compound  symmetry  system  measured  method  remark  result
PbHgSSe  P4/mmm  -  -  DFT (PBEsol)  -  elastic Debye temperature 186.8 K
VNbSe4  Cmmm  -  -  revPBE  -  net magnetic moment 0.3 μB/atom
PdAg3  I4/mmm  +3% strain along the [001] axis, no transverse cell relaxation  -  PET-OMat-S (machine-learned potential)  without LO-TO splitting  highest zone-center phonon frequency 157 cm-1
Zn5SeTe4  R3m  -  -  MACE-MPA-0 (machine-learned potential)  without LO-TO splitting  highest zone-center phonon frequency 203 cm-1
Al4PN2Sb  Pmm2  -  -  DFT (PBEsol)  without LO-TO splitting  highest zone-center phonon frequency 593 cm-1
YCrSnO5  P-1  -  -  r2SCAN meta-GGA  -  largest spin moment on one atom 1.020 μB
WS2  P63/mmc  biaxially strained by +1.2% in the (0001) plane  unstrained WS2 (2H, P63/mmc): band gap 1.3 eV (indirect)  HSE06 hybrid DFT  -  calculated band gap 1.4 eV
CoNiSi2  P4/mmm  biaxially strained by -3.6% in the (100) plane  -  DFT (PBE)  -  lowest optical phonon at the zone centre (negative if imaginary) 117.4 cm⁻¹
HfSiC2  R3m  -  -  DFT (PBEsol)  doubtful  hole mass (harmonic mean over directions) 1.155 m_e
Si2GeO6  C222  +1.2% biaxial strain in the (100) plane  -  rigid-ion Morse (force field)  -  energy relative to the unstrained cell 2.557 meV/atom; mean in-plane stress, positive in tension 2.305 GPa
As2S3  -  2D sheet, uniaxially strained in-plane by +2%, normal to a shortest lattice vector, remaining dimensions unchanged  -  DFT (PBEsol)  -  calculated band gap 2.2 eV
Al3P2Sb  P3m1  -  -  PET-OMat-S (machine-learned potential)  -  volume 24 Å³/atom
cubic BaTiO3  -  -  band gap 3.41 eV (thermal gap from high-temperature equilibrium conductivity (above 600 C), conductivity minimum vs PO2)  DFT (PBEsol)  -  calculated smallest direct gap 1.855 eV
MoCrAlC  P63mc  -  -  DFT (PBE)  -  density of states within about 0.2 eV of the Fermi level 0.668 states/eV per atom
ZnSnN2  P3m1  -  -  PET-OMat-S (machine-learned potential)  -  lowest optical phonon at the zone centre (negative if imaginary) 95.33 cm⁻¹
InCuAu2Sn2  Immm  -  -  DFT (PBE)  -  volume 21 Å³/atom
HfSiS  P4/nmm  -  volume 16.52 Å³/atom (diffraction)  PBE+D3(BJ)  -  volume 16 Å³/atom
monoclinic TiO  C2/m  biaxially strained by -2% in the (001) plane  -  GFN1-xTB (tight binding)  doubtful: it relaxed to a cell whose proportions differ from the given one's by over 8%  density of states within about 0.2 eV of the Fermi level 1.290 states/eV per atom; energy relative to the unstrained cell 5.405 meV/atom; mean in-plane stress, positive in tension -4.207 GPa
K5Mn2FeO6  I-42d  -  -  PBE+U  -  formation energy -1.7 eV/atom
TiSn3S8  R-3m  on the lattice of ZrSn3S8  -  HSEsol  -  calculated band gap 1.2 eV
ZnCdC2O6  R-3  -  -  r²SCAN+D3(BJ)-ATM  -  static dielectric constant 9
Sb2Se2Te  R-3m  +1% biaxial strain in the (0001) plane  -  PBE+D3(BJ)  -  lowest optical phonon at the zone centre (negative if imaginary) 57.63 cm⁻¹
infinite-layer CaFeO2  P4/mmm  -  volume 12.69 Å³/atom (diffraction)  MACE-MPA-0 (machine-learned potential)  -  volume 13 Å³/atom
alpha-cristobalite-like CO2  P41212  -1.2% biaxial strain in the (001) plane  unstrained CO2 (Pa-3): volume 14.82 Å³/atom (150 K, diffraction)  DFT (PBEsol)  -  volume 7 Å³/atom